Computed values

## rutile nickel fluoride (P4_2/mnm)
r2SCAN+U results
ΔH_f: -2.31 eV per atom
lab value: formation enthalpy -651.5 kJ/mol (298 K)

## monoclinic NiP2 (C2/c)
OFR2 results
ΔH_f: -0.40 eV per atom
lab value: formation enthalpy -40 kcal/mol (298 K)

## cesium carbonate (P2_1/c)
GGA-PBE results
cell length a: 6.257 Å
b: 10.579 Å
lattice parameter c: 8.254 Å
unit-cell angle β: 94.01 deg

## Na2In2GeSe6 (Cc)
PBE+D3 results
average volume per atom: 28.0 Å³ per atom
lab value: volume 28.33 Å³/atom (293 K, diffraction)

## cubic strontium fluoride (Fm-3m)
revPBE results
calculated E_g: 6.85 eV

## PtTe (R-3m)
revTPSS results
cell length a: 3.976 Å
lattice parameter c: 19.995 Å
lab value: a = 3.958, c = 19.819 Å (295 K, powder X-ray diffraction)

## beta-iron disilicide
revPBE+D3 results
Fe spin moment: 0.00 μB

## EuZn2P2 (P-3m1)
GGA-PBE results
cell length a: 4.087 Å
lattice parameter c: 6.861 Å
lab value: a = 4.087 Å (trigonal CaAl2Si2-type, experimental lattice parameter from earlier work)

## strontium tetraborate (Pmn2_1)
r2SCANh results
ΔH_f: -2.85 eV per atom
lab value: formation enthalpy -3332.6 kJ/mol (orthorhombic, 298 K)

## Rb3Ta2AsS11 (Cc)
MS2 results
average volume per atom: 27.1 Å³ per atom
lab value: volume 25.67 Å³/atom (100 K, diffraction)

## corundum-type chromia
LDA results
remark: of the electrons alone, at long wavelengths
refractive index (RI): 4.01
refractive index anisotropy (Δn): 0.0934
lab value: refractive index 2.551 (visible)

## NaNO2 (Imm2)
revPBE+D3, Reuss's bound, as under hydrostatic pressure results
K_0: 24 GPa
lab value: bulk modulus 21.9 GPa (single crystal, diamond-anvil single-crystal XRD)

## LiFePO4 (Pnma)
AM05 results
average volume per atom: 10.3 Å³ per atom
lab value: volume 10.40 Å³/atom (293 K, diffraction)

## Be3Al2Si6O18 beryl
HSE results
calculated smallest direct band-gap energy E_g,dir: 7.32 eV
lab value: band gap 8.9 eV (single crystal, 300 K, estimate from VUV reflection and luminescence excitation spectra)

## aluminum oxyhydroxide (Pmn2_1)
optB86b-vdW results
calculated E_g: 5.95 eV

## L12 ZrRh3 (Pm-3m)
HSEsol results
ΔH_f: -0.89 eV per atom